Calculated properties

crystal; space group; system; functional; result; observed
gallium nitride; -; -; GFN1-xTB (tight binding); "polycrystalline shear modulus in the Voigt-Reuss-Hill approximation 52.92 GPa; VRH-averaged elastic modulus E 134.5 GPa; elastic tensor component C11 175.7 GPa; elastic tensor component C12 64.49 GPa; elastic tensor component C13 49.41 GPa; elastic tensor component C33 201.1 GPa"; shear modulus 121 GPa (wurtzite, single crystal, indentation), Young's modulus 294 GPa, C11 390 GPa (wurtzite, single crystal, bulk), C12 145 GPa (wurtzite, single crystal, bulk), C13 106 GPa (wurtzite, single crystal, bulk), C33 398 GPa (single crystal, 300 K)
NiCoSn2; P6/mmm; -; MACE-MPA-0 (machine-learned potential); "polycrystalline shear modulus in the Voigt-Reuss-Hill approximation 61.12 GPa; VRH-averaged elastic modulus E 157.0 GPa; elastic tensor component C11 203.6 GPa; elastic tensor component C12 94.31 GPa; elastic tensor component C13 65.73 GPa; elastic tensor component C33 233.6 GPa"; -
Cd4S3Te; P3m1; -; Stillinger-Weber (force field); "polycrystalline shear modulus in the Voigt-Reuss-Hill approximation 32.95 GPa; VRH-averaged elastic modulus E 82.71 GPa; elastic tensor component C11 101.0 GPa; elastic tensor component C12 35.17 GPa; elastic tensor component C13 31.63 GPa; elastic tensor component C33 107.5 GPa"; -
diamond (carbon); -; -; vdW-DF2; "polycrystalline shear modulus in the Voigt-Reuss-Hill approximation 461.5 GPa; VRH-averaged elastic modulus E 973.5 GPa; elastic tensor component C44 487.8 GPa; S-wave velocity of the polycrystalline material 11.88 km s⁻¹; θ_D from the mean sound velocity 2108 K"; shear modulus 532.23 GPa (cubic, 298 K), Young's modulus 1000 GPa (diamond), C44 576 GPa (diamond, 300 K), transverse speed of sound 12.8 km/s (diamond), Debye temperature 1860 K (diamond)
MgZnTe2; R3m; -; GGA-PBE; "polycrystalline shear modulus in the Voigt-Reuss-Hill approximation 14.37 GPa; VRH-averaged elastic modulus E 38.09 GPa; elastic tensor component C11 61.13 GPa; elastic tensor component C12 27.32 GPa; elastic tensor component C13 22.06 GPa"; -
cubic calcium titanate; -; -; PET-MAD-S 1.6 (machine-learned potential); "polycrystalline shear modulus in the Voigt-Reuss-Hill approximation 113.8 GPa; VRH-averaged elastic modulus E 284.2 GPa; elastic tensor component C11 363.1 GPa; elastic tensor component C12 101.4 GPa; elastic tensor component C44 103.7 GPa; ν_H 0.249"; "CaTiO3 (Pnma): shear modulus 106 GPa (ultrasonic interferometry); CaTiO3 (perovskite, Pnma): Poisson's ratio 0.25"
Ti2CoCu; P4/mmm; -; EAM (force field); "polycrystalline shear modulus in the Voigt-Reuss-Hill approximation 32.43 GPa; VRH-averaged elastic modulus E 89.38 GPa; elastic tensor component C11 209.5 GPa; elastic tensor component C12 37.45 GPa; elastic tensor component C13 119.2 GPa; elastic tensor component C33 129.4 GPa"; -
LuSi2TaO8; I-4; -; MACE-MPA-0+D3(BJ) (machine-learned potential); "polycrystalline shear modulus in the Voigt-Reuss-Hill approximation 107.4 GPa; VRH-averaged elastic modulus E 278.8 GPa; elastic tensor component C11 430.5 GPa; elastic tensor component C12 176.0 GPa; elastic tensor component C13 145.9 GPa; elastic tensor component C33 310.6 GPa"; -
SnSi7; P-43m; same cell size and shape as Si7Ge; LDA; "polycrystalline shear modulus in the Voigt-Reuss-Hill approximation 58.25 GPa; VRH-averaged elastic modulus E 148.7 GPa; elastic tensor component C11 169.0 GPa; elastic tensor component C12 81.83 GPa; elastic tensor component C44 70.73 GPa; ν_H 0.277"; -
TiVGe4; F222; -; PET-MAD-S 1.6 (machine-learned potential); "polycrystalline shear modulus in the Voigt-Reuss-Hill approximation 88.03 GPa; VRH-averaged elastic modulus E 213.1 GPa"; -
CaPb2Bi2; P-3m1; -; PET-OMAD-S (machine-learned potential); "polycrystalline shear modulus in the Voigt-Reuss-Hill approximation 5.40 GPa; VRH-averaged elastic modulus E 15.38 GPa; elastic tensor component C11 43.30 GPa; elastic tensor component C12 39.55 GPa; elastic tensor component C13 23.89 GPa; elastic tensor component C33 44.93 GPa"; -
Rb3SbSe4; I-42m; -; PET-OMat-S (machine-learned potential); "polycrystalline shear modulus in the Voigt-Reuss-Hill approximation 2.00 GPa; VRH-averaged elastic modulus E 5.68 GPa; elastic tensor component C11 16.02 GPa; elastic tensor component C12 9.56 GPa; elastic tensor component C13 10.81 GPa; elastic tensor component C33 13.08 GPa"; -
In6AlN2As5; Cm; -; PET-OMat-S (machine-learned potential); "polycrystalline shear modulus in the Voigt-Reuss-Hill approximation 29.79 GPa; VRH-averaged elastic modulus E 76.83 GPa; ν_H 0.290; Vickers hardness H_V from an empirical formula 4.498 GPa; polycrystalline longitudinal sound velocity 4.279 km s⁻¹; S-wave velocity of the polycrystalline material 2.329 km s⁻¹"; -
Pt7Cu; Fm-3m; -; GFN1-xTB (tight binding); "polycrystalline shear modulus in the Voigt-Reuss-Hill approximation 8.03 GPa; VRH-averaged elastic modulus E 23.73 GPa; elastic tensor component C11 202.2 GPa; elastic tensor component C12 160.3 GPa; elastic tensor component C44 3.67 GPa; ν_H 0.477"; -
TaTiCN; P4/mmm; -; PET-MAD-S 1.6 (machine-learned potential); "polycrystalline shear modulus in the Voigt-Reuss-Hill approximation 165.3 GPa; VRH-averaged elastic modulus E 412.9 GPa; elastic tensor component C11 468.2 GPa; elastic tensor component C12 253.1 GPa; elastic tensor component C13 95.50 GPa; elastic tensor component C33 637.9 GPa"; -
MgCdGaAl3O8; R3m; -; MACE-MPA-0 (machine-learned potential); "polycrystalline shear modulus in the Voigt-Reuss-Hill approximation 71.54 GPa; VRH-averaged elastic modulus E 188.0 GPa; elastic tensor component C11 285.1 GPa; elastic tensor component C12 113.0 GPa; elastic tensor component C13 98.82 GPa; elastic tensor component C33 326.4 GPa"; -